Ca10CuAg (I4/mmm), -2.4% biaxial strain in the (110) plane | DFT (r2SCAN) | average volume per atom: 34.9 Å³/atom
rhombohedral ordered In0.6Al0.4As0.2Sb0.8 (R3m) | hybrid DFT (HSE06) | calculated direct gap Eg,dir: 0.328 eV
tetragonal Au2HgGeTe4 (I-42m) | hybrid DFT (HSE06) | formation energy from the elements: -0.13 eV atom⁻¹
monoclinic BiSbGeO5 (Cm), under uniaxial strain of +0.8% in the [001] direction | DFT (PBEsol) | static dielectric constant: 36.3
ceria (CeO2) (Fm-3m), +0.5% biaxial strain in the (111) plane | DD-r2SCANH | calculated direct gap Eg,dir: 3.392 eV; vs experiment: unstrained CeO2 (cubic fluorite, Fm-3m): smallest direct gap 3.27 eV (powder, UV-vis absorption)
monoclinic LuScIn2N4 (P2/m) | mBJ | calculated band gap Eg: 2.66 eV
cubic ScZrRuCo (F-43m) | PET-OMat-S (machine-learned potential) | isotropic aggregate VP: 5.487 km s⁻¹ | transverse acoustic velocity vT in polycrystalline form: 2.855 km s⁻¹ | θD from the mean sound velocity: 374.1 K
rhombohedral Na2MnSnI6 (R3) | DFT (r2SCAN) | reciprocal of the direction-averaged inverse hole effective mass: 0.659 m_e | largest local magnetic moment (spin contribution): 4.641 μB
orthorhombic Ca2AuZn2 (Immm) | hybrid DFT (HSE06) | θD from the mean sound velocity: 237.9 K
orthorhombic Cu2HgZrSe2Te2 (Fmm2), biaxially strained by +2% in the (100) plane | DFT (PBEsol) | lowest ω_opt(Γ) (< 0 if imaginary): 22.85 1/cm
trigonal ordered Hf0.5Ti0.5SnC2 (P3m1), (11-20) in-plane biaxial strain of -3%, no out-of-plane cell relaxation | DFT (PBEsol) | calculated band gap Eg: 1.05 eV
tetragonal ordered Au2AgZn0.5Cd0.5 (I4/mmm), under uniaxial strain of +2% in the [110] direction | DFT (r2SCAN) | mean density of states in a window of roughly ±0.2 eV centred on EF: 0.278 states/eV per atom | energy difference ΔE with respect to the unstrained lattice: 0.319 meV atom⁻¹ | uniaxial tensile stress (negative in compression): 0.203 GPa
tetragonal VNi2Al3 (P4/mmm) | PET-OMat-S (machine-learned potential) | lowest ω_opt(Γ) (< 0 if imaginary): 136.9 1/cm
FrRbKH3 (C2/m) | DFT (PBEsol) | arithmetic mean of the Voigt and Reuss shear moduli: 8.86 GPa | VRH-averaged elastic modulus E: 21.29 GPa | maximum phonon frequency at Γ (simulation cell): 736.7 1/cm | formation energy referenced to the P-3m1 phases of FrK2H3 and FrRb2H3: 2.343 meV atom⁻¹ | Poisson's ratio (Voigt–Reuss–Hill average): 0.202 | isotropic aggregate VP: 2.551 km s⁻¹
tetragonal ordered In0.8Ga0.2P (I-4) | BLYP (remark: doubtful: it includes the strain energy of another functional's geometry) | formation energy from the elements: -0.29 eV atom⁻¹
tetragonal RbMgBi (P4/nmm) | DFT (PBEsol) | electron effective mass m*: 0.06 m_e